Compound & Space group & observed & Theory & Remark & Result \\
\hline
tetragonal Cu$_2$Cd$_3$O$_4$Cl$_2$ & I4/mmm & - & r2SCAN meta-GGA & - & maximum atomic magnetic moment μ$_{max}$ 0.50 μ_B; net magnetization 0.00 T; energy of the lowest non-ferromagnetic order relative to the ferromagnetic state -77 meV per magnetic atom \\
orthorhombic La$_2$CuO$_3$F$_2$ & Cccm & - & r2SCAN meta-GGA & - & maximum atomic magnetic moment μ$_{max}$ 0.53 μ_B; net magnetization 0.00 T; energy of the lowest non-ferromagnetic order relative to the ferromagnetic state -107 meV per magnetic atom \\
rhombohedral Ni$_{13}$O$_{14}$ & R$\bar{3}$ & - & r²SCAN+U & - & maximum atomic magnetic moment μ$_{max}$ 1.67 μ_B; net magnetization 0.00 T; magnitude of the spin polarisation of the Fermi-level density of states 100 %; energy of the lowest non-ferromagnetic order relative to the ferromagnetic state -48 meV per magnetic atom \\
BaCrSb3 & Cmcm & - & GGA-PBE & - & maximum atomic magnetic moment μ$_{max}$ 2.23 μ_B; net magnetization 0.00 T; magnitude of the spin polarisation of the Fermi-level density of states 0.0 %; energy of the lowest non-ferromagnetic order relative to the ferromagnetic state -83 meV per magnetic atom \\
orthorhombic potassium manganate(VI) & Cmcm & - & r²SCAN+U & the magnetic order is undecided & maximum atomic magnetic moment μ$_{max}$ 0.82 μ_B; net magnetization 0.09 T; energy of the lowest non-ferromagnetic order relative to the ferromagnetic state 0.0 meV per magnetic atom \\
orthorhombic Li$_2$NiF$_5$ & Immm & - & r²SCAN+U & - & maximum atomic magnetic moment μ$_{max}$ 0.89 μ_B; net magnetization 0.00 T; energy of the lowest non-ferromagnetic order relative to the ferromagnetic state -78 meV per magnetic atom \\
triclinic NiMn$_2$Cr$_2$O$_8$ & P$\bar{1}$ & - & r2SCAN meta-GGA & the magnetic order is undecided & maximum atomic magnetic moment μ$_{max}$ 2.33 μ_B; net magnetization 0.00 T; energy of the lowest non-ferromagnetic order relative to the ferromagnetic state -60 meV per magnetic atom \\
tetragonal ZnFeOCl$_3$ & P$\bar{4}$m2 & - & r²SCAN+U+rVV10 & - & maximum atomic magnetic moment μ$_{max}$ 3.85 μ_B; net magnetization 0.00 T; energy of the lowest non-ferromagnetic order relative to the ferromagnetic state -152 meV per magnetic atom \\
monoclinic Na$_4$CoO$_4$F & C2/m & - & r2SCAN meta-GGA & - & maximum atomic magnetic moment μ$_{max}$ 2.86 μ_B; net magnetization 0.00 T; energy of the lowest non-ferromagnetic order relative to the ferromagnetic state -45 meV per magnetic atom \\
MnCo2Ge2 & I4/mmm & - & GGA-PBE & - & maximum atomic magnetic moment μ$_{max}$ 3.94 μ_B; net magnetization 0.64 T; magnitude of the spin polarisation of the Fermi-level density of states 11 %; energy of the lowest non-ferromagnetic order relative to the ferromagnetic state 30 meV per magnetic atom \\
cubic Dy$_3$CdC & Pm$\bar{3}$m & - & r²SCAN+rVV10 & 4f moments left out & maximum atomic magnetic moment μ$_{max}$ 0.20 μ_B; net magnetization 0.10 T; magnitude of the spin polarisation of the Fermi-level density of states 75 %; energy of the lowest non-ferromagnetic order relative to the ferromagnetic state 54 meV per magnetic atom \\
monoclinic Gd$_2$MnO$_5$ & C2/m & - & GGA-PBE & - & maximum atomic magnetic moment μ$_{max}$ 6.79 μ_B; net magnetization 0.00 T; energy of the lowest non-ferromagnetic order relative to the ferromagnetic state -9 meV per magnetic atom \\
cubic Mn$_3$Fe$_3$Si$_2$ & Im$\bar{3}$m & - & GGA-PBE & - & maximum atomic magnetic moment μ$_{max}$ 2.01 μ_B; net magnetization 1.47 T; magnitude of the spin polarisation of the Fermi-level density of states 22 %; energy of the lowest non-ferromagnetic order relative to the ferromagnetic state 83 meV per magnetic atom \\
Gd4MnFeCl2 & P3m1 & - & GGA-PBE & - & maximum atomic magnetic moment μ$_{max}$ 7.43 μ_B; net magnetization 0.08 T; magnitude of the spin polarisation of the Fermi-level density of states 9 %; energy of the lowest non-ferromagnetic order relative to the ferromagnetic state -6.7 meV per magnetic atom \\
tetragonal Mn$_2$Ni$_2$N & I4/mmm & - & GGA-PBE & - & maximum atomic magnetic moment μ$_{max}$ 2.47 μ_B; net magnetization 0.00 T; magnitude of the spin polarisation of the Fermi-level density of states 0.0 %; energy of the lowest non-ferromagnetic order relative to the ferromagnetic state -128 meV per magnetic atom \\
ZnCoSe2 & P-4m2 & - & r2SCAN meta-GGA & - & maximum atomic magnetic moment μ$_{max}$ 2.29 μ_B; net magnetization 0.00 T; energy of the lowest non-ferromagnetic order relative to the ferromagnetic state -177 meV per magnetic atom \\
HgTcF6 & P4/m & - & r2SCAN meta-GGA & - & maximum atomic magnetic moment μ$_{max}$ 1.67 μ_B; net magnetization 0.00 T; energy of the lowest non-ferromagnetic order relative to the ferromagnetic state -31 meV per magnetic atom \\
orthorhombic KMnVO$_4$ & Cmcm & - & r²SCAN+U & - & maximum atomic magnetic moment μ$_{max}$ 4.11 μ_B; net magnetization 0.00 T; energy of the lowest non-ferromagnetic order relative to the ferromagnetic state -5 meV per magnetic atom \\
Eu2SiO4 & Fddd & Eu2SiO4 (P21/c): ordered moment = 6.45 μB (for Eu, saturation magnetization per Eu ion); Eu2SiO4 (orthorhombic, Pnma): saturation moment per atom = 1.71 μB (powder, 0 K) & r2SCAN meta-GGA & - & maximum atomic magnetic moment μ$_{max}$ 6.71 μ_B; net magnetization 1.57 T; energy of the lowest non-ferromagnetic order relative to the ferromagnetic state 5 meV per magnetic atom \\
rhombohedral Ag$_2$Mn$_3$Cl$_8$ & R$\bar{3}$m & - & r²SCAN+U & - & maximum atomic magnetic moment μ$_{max}$ 4.51 μ_B; net magnetization 0.00 T; energy of the lowest non-ferromagnetic order relative to the ferromagnetic state -1 meV per magnetic atom \\
tetragonal Co$_8$Si & I4/mmm & - & r2SCAN meta-GGA & - & maximum atomic magnetic moment μ$_{max}$ 1.86 μ_B; net magnetization 1.66 T; magnitude of the spin polarisation of the Fermi-level density of states 53 %; energy of the lowest non-ferromagnetic order relative to the ferromagnetic state 131 meV per magnetic atom \\
tetragonal BaCr$_2$H$_4$O & I4mm & - & r2SCAN meta-GGA & - & maximum atomic magnetic moment μ$_{max}$ 2.43 μ_B; net magnetization 0.00 T; energy of the lowest non-ferromagnetic order relative to the ferromagnetic state -351 meV per magnetic atom \\
monoclinic Cs$_3$Co$_2$F$_{10}$ & Pm & - & r²SCAN+U & the magnetic order is undecided & maximum atomic magnetic moment μ$_{max}$ 1.74 μ_B; net magnetization 0.10 T; energy of the lowest non-ferromagnetic order relative to the ferromagnetic state 0.0 meV per magnetic atom \\
monoclinic FePdF$_5$ & P2$_1$/c & - & r2SCAN meta-GGA & the magnetic order is undecided & maximum atomic magnetic moment μ$_{max}$ 3.88 μ_B; net magnetization 0.00 T \\